Simulation summary

We ran PET-OMat-S (machine-learned potential) on LaAu4Sn intermetallic (F-43m, no. 216) and found that its average volume per atom is 22 Å³/atom. We ran PBEsol on LiNbIrIn intermetallic (F-43m, no. 216) and found that its average electron effective mass is 0.32 m_e. We ran r2SCAN on the lithium barium copper antimonide LiBa2CuSb2 (P-6m2, no. 187) and found that its average volume per atom is 30 Å³/atom. We ran PBEsol on CoNi3Cu2 intermetallic (P-3m1, no. 164) and found that its c13 is 116.2 GPa, its c33 is 375.9 GPa, its c44 is 73.96 GPa, its highest spin moment of any atom is 1.702 Bohr magnetons, its Poisson's ratio (Hill) is 0.311 and its longitudinal wave speed cL in a polycrystal is 5.903 km s⁻¹. When Ti3Mo intermetallic (I4/mmm, no. 139) is calculated with PET-MAD-S 1.6 (machine-learned potential), the ΔEf is 0.0 eV atom⁻¹. We ran PET-OMat-S (machine-learned potential) on SbGaO3 (Pnma, no. 62) and found that its average volume per atom is 12 Å³/atom. We ran HSE06 on HfMn2Ni9 intermetallic (P4/mmm, no. 123) (uniaxial strain ε = -0.75% along [100]) and found that its calculated energy gap is 0.0 eV. We ran r2SCAN on the chromium carbide Cr3C2 (P4/mbm, no. 127) ((110) in-plane biaxial strain of +1.5%) and found that its average volume per atom is 9 Å³/atom. As measured, unstrained Cr3C2 (Pnma) has a volume of 8.98 Å³/atom (diffraction).